Task: estimate the PET-OMat-S (machine-learned potential) result for CrIrCo2 (Cmcm).
Answer: bulk modulus 225 GPa

Q: What does r²SCAN give for Zn substituting for Pd in Y2CoPdC (P4/mmm) (1 in 6)?
A: The density of states within about 0.4 eV of the Fermi level is 0.450 states/eV per atom.

Task: estimate the r²SCAN result for a neutral vacancy on the Ba sublattice in Ba2YAg3Bi4 (P-4m2) (30-atom cell).
Answer: mean outward shift of the defect site's first shell of neighbours -0.009 Å and largest shift of a host atom 0.104 Å

Task: estimate the LDA result for a RuAl2(100) slab (Fddd) (8.2 Å film).
Answer: work function 4.78 eV

Measurements on bulk Sb2SeTe2 (alloy, R-3m) find a band gap of 0.24 eV (300 K, infrared transmission).
Q: What does rev-vdW-DF2 give for a sheet of Sb2SeTe2 (C2/m) (1 layer)?
A: The calculated band gap is 0.66 eV.

Q: What does MACE-MPA-0 (machine-learned potential) give for Ta-site vanadium in Ta2Ni3Zn (P6_3/mmc) (1 in 12)?
A: The substitution energy is 0.13 eV.

Task: estimate the r2SCAN+D3(BJ) result for a neutral vacancy on the Zr sublattice (site 1 of 2) in ordered Hf0.6Zr0.4S1.8Se0.2 (P3m1) (45-atom cell, from the pure elements).
Answer: formation energy 7.82 eV

Task: estimate the r²SCAN result for Pd-site Fe (site 3 of 3) in Y3Pd2Cu (P-3m1) (1 in 12).
Answer: substitution energy 2.36 eV

Task: estimate the r²SCAN result for a neutral vacancy on the Bi sublattice in YIrBi (P31m) (27-atom cell, from the pure elements).
Answer: formation energy 1.94 eV

Task: estimate the HSE06 result for a neutral Hg-on-Se antisite in Na2HgSe2 (I4/mmm) (25-atom cell, from the pure elements) (remark: doubtful: it includes the strain energy of another functional's geometry).
Answer: formation energy 1.75 eV

In experiments on undoped CdTe (sphalerite, F-43m), the band gap is 1.5 eV (at Γ).
Q: What does DD-RSH-CAM give for Ni substituting for Cd in zinc-blende CdTe (F-43m) (1 in 16) (remark: doubtful)?
A: The calculated widest gap near the Fermi level is 1.354 eV and the calculated gap between filled and empty levels is 1.354 eV.

Q: What does r²SCAN give for Mn substituting for Nb in NbIr (P4/mmm) (1 in 16)?
A: The substitution energy is 0.79 eV.

Q: What does PET-MAD-S 1.6 (machine-learned potential) give for Ru5Pt2 (Immm)?
A: The volume is 14.0 Å³/atom.

Task: estimate the vdW-DF-cx result for a film, in (100) orientation, of Mn3Ga2Al2 (about 8 Å thick (on the ordered crystal's own axes)).
Answer: magnetic moment 1.02 μB/atom

Q: What does PBEsol give for PbAl2SnO6 (Amm2)?
A: The bulk modulus is 140 GPa.

Task: estimate the EV93 result for RbZnI3 (C2/m).
Answer: electron effective mass 0.50 m_e

Q: What does HSE06 give for the (010) surface of ThZrTiO6 (Cm) (7.8 Å film)?
A: The mean distance to the nearest neighbour is 1.945 Å, the distance between the film's outermost nuclei is 6.317 Å and the shortest distance between two atoms is 1.729 Å.

Q: What does optPBE-vdW give for a scandium(III) telluride(0001) slab (R-3c) (9.9 Å film)?
A: The electron affinity is 4.80 eV.

Task: estimate the HSE12s result for an Y3NiAl3Ge2(10-10) slab (P-62m) (6.0 Å film) (remark: doubtful: it includes the strain energy of another functional's geometry).
Answer: surface energy 1.25 J/m2

Q: What does HISS give for an Y6Al2C(111) slab (Fm-3m) (11.1 Å film) (remark: doubtful: it includes the strain energy of another functional's geometry)?
A: The surface energy is 1.05 J/m2.

Q: What does MACE-MPA-0 (machine-learned potential) give for Na2Li2IrO4 (C2/m) (remark: without LO-TO splitting)?
A: The highest zone-center phonon is 556 cm-1.

Task: estimate the r2SCAN+D3(BJ) result for Sb7As (Fmm2) (remark: doubtful: the cell and its end members may not have kept one structure).
Answer: energy of mixing from Sb and As in the Imma structure 9.086 meV/atom

Q: What does PBEsol give for a Ta2VO6(100) slab (P4_2/mnm) (7.1 Å film) (remark: not the ground state)?
A: The largest spin moment on one atom is 1.836 μB.

Q: What does r2SCAN+D3(BJ) give for a neutral vacancy on the Ba sublattice in Ba2Bi2Se5 (P-3m1) (36-atom cell)?
A: The mean outward shift of the defect site's first shell of neighbours is 0.164 Å and the largest shift of a host atom is 0.235 Å.

Task: estimate the PBEsol result for the neutral N interstitial in Hf6O (P-31m) (28-atom cell).
Answer: density of states within about 0.4 eV of the Fermi level 0.628 states/eV per atom

Q: What does PBEsol give for a calcium zirconate(010) slab (Cmcm) (20.7 Å film)?
A: The ionization potential is 3.10 eV.

Task: estimate the MACE-MPA-0 (machine-learned potential) result for a Pd2NiAu3Sn6(110) slab (C2/m) (4.0 Å film).
Answer: surface energy 0.62 J/m2

Q: What does r²SCAN give for a neutral vacancy on the Ba sublattice (site 2 of 3) in Ba3LaS4 (P2/c) (32-atom cell)?
A: The density of states within about 0.4 eV of the Fermi level is 0.241 states/eV per atom.

Task: estimate the r²SCAN result for a neutral Zn-on-Te antisite in ordered ZnSe0.75Te0.25 (I-42m) (32-atom cell, from the pure elements).
Answer: formation energy 4.03 eV

Task: estimate the HSE06 result for Al-site Ge in SrTiPt2Al (I-4m2) (1 in 5).
Answer: density of states within about 0.4 eV of the Fermi level 0.647 states/eV per atom

Task: estimate the HSE06 result for a RaI4(100) slab (P-1) (17.4 Å film).
Answer: calculated band gap 2.48 eV

Q: What does HSE06 give for Zn-site Cd in Mg5Zn4 (I4/mmm) (1 in 12)?
A: The density of states within about 0.4 eV of the Fermi level is 0.307 states/eV per atom.